| formula | symmetry | system | functional | remark | result | experiment |
|---|---|---|---|---|---|---|
| GaAlO3 | Cm, monoclinic | ε_[001] = -2%, uniaxial | PET-MAD-S 1.6 (machine-learned potential) | - | energy relative to the unstrained structure 3.667 meV per atom; applied uniaxial stress (σ > 0 for tension) -5.748 GPa | - |
| LiH2OCl | Cmcm, orthorhombic | - | GGA-PBEsol | - | average volume per atom 11 Å³/atom | volume 11.26 Å³/atom (173 K, diffraction) |
| ScIn2AlO6 | Cm, monoclinic | -2% (010) biaxial strain | LDA | - | electron band mass 0.33 m₀ | - |
| RbNiNb2O7 | Pmc21, orthorhombic | - | r²SCAN | - | net magnetic moment μ 0.3 Bohr magnetons per atom | - |
| Ga3P2As | P3m1, trigonal | lattice fixed to that of In3P2As | GGA-PBEsol | doubtful | c44 31.20 GPa; ν_H -0.002; longitudinal wave velocity of the polycrystalline aggregate 4.188 km/s; transverse elastic wave velocity in the polycrystal 2.964 km/s; Debye characteristic temperature from elastic data 321.6 K | - |
| TaNbVN3 | P3m1, trigonal | - | SevenNet-l3i5 (machine-learned potential) | - | average volume per atom 10 Å³/atom | - |
| TiNbS4 | Cmmm, orthorhombic | - | PET-OMat-S (machine-learned potential) | - | lowest zone-centre optic mode frequency (negative when imaginary) 57.64 cm-1 | - |
| CoNiGe2 | P21, monoclinic | - | GGA-PBEsol | - | mean density of states in a window of roughly ±0.2 eV centred on E_F 0.508 states/eV per atom | - |